| formula | symmetry | case | theory | remark | result | experimental value |
|---|---|---|---|---|---|---|
| SnC | No. 186 | +3% biaxial strain in the (0001) plane | r2SCAN | - | unit-cell parameter a 3.676 angstrom; cell length c 11.56 angstrom; volumetric mass density 6.421 g/cm^3; mean nearest-neighbour distance 2.197 angstrom; shortest center-to-vertex distance in the Sn coordination polyhedron 2.195 angstrom; maximum distance from Sn to its first-shell neighbors 2.233 angstrom | - |
| CuAgPd2 | No. 225 | - | PBE | without LO-TO splitting | highest optical phonon frequency at Γ 192 cm-1 | - |
| GeSc2SeTe3 | Imm2 | -3.6% biaxial strain in the (001) plane | PBE | - | unit-cell parameter a 5.603 angstrom; lattice constant b 5.678 angstrom; cell length c 11.82 angstrom; volumetric mass density 5.512 g/cm^3; mean nearest-neighbour distance 2.737 angstrom; shortest center-to-vertex distance in the Se coordination polyhedron 2.533 angstrom | - |
| Ni2Co3Si10 | No. 71 | +1% biaxial strain in the (001) plane | PBEsol | - | DOS near EF (about ±0.4 eV) 0.219 states/eV per atom; strain energy Es 2.368 meV atom⁻¹; avg. in-plane stress (+ = tension) 3.245 GPa | - |
| In2Na2S3 | No. 12 | +1.6% biaxial strain in the (010) plane | PET-MAD-S 1.6 (machine-learned potential) | - | strain energy Es 2.602 meV atom⁻¹; avg. in-plane stress (+ = tension) 1.055 GPa | - |
| InGaAs2 | P3m1 | - | PET-OMAD-S (machine-learned potential) | - | GH 29.34 GPa; E_Hill 75.39 GPa; C11 98.51 GPa; C12 43.28 GPa; C13 30.38 GPa; C33 120.9 GPa | - |
| Heusler MnPd2Sb | Fm-3m | +0.8% uniaxial strain along [001] | MACE-MPA-0 (machine-learned potential) | - | strain energy Es 0.036 meV atom⁻¹; σ (uniaxial, tension positive) 0.089 GPa | - |
| InGa3SeS3 | P3m1 | - | PBE+D3(BJ) | - | bulk modulus B 32 GPa | - |
| Mn2SeTe | P-6m2 | +0.8% biaxial strain in the (0001) plane | r2SCAN | - | theoretical band gap 0.73 eV | Mn2SeTe (alloy, P63mc): band gap 2.7 eV (film, UV-visible optical transmission) |
| Al2Cu9Ni | No. 164 | at 2.5 GPa | r2SCAN | - | DOS near EF (about ±0.4 eV) 0.349 states/eV per atom | - |
| TiS2 | No. 194 | - | PBE+D3(BJ) | - | V/N 18.3 Å^3/atom | TiS2 (C2/m): volume 39.12 Å³/atom (diffraction) |
| ScNaCs2Cl6 | No. 123 | at 8 GPa | r2SCAN | - | V/N 23.8 Å^3/atom | - |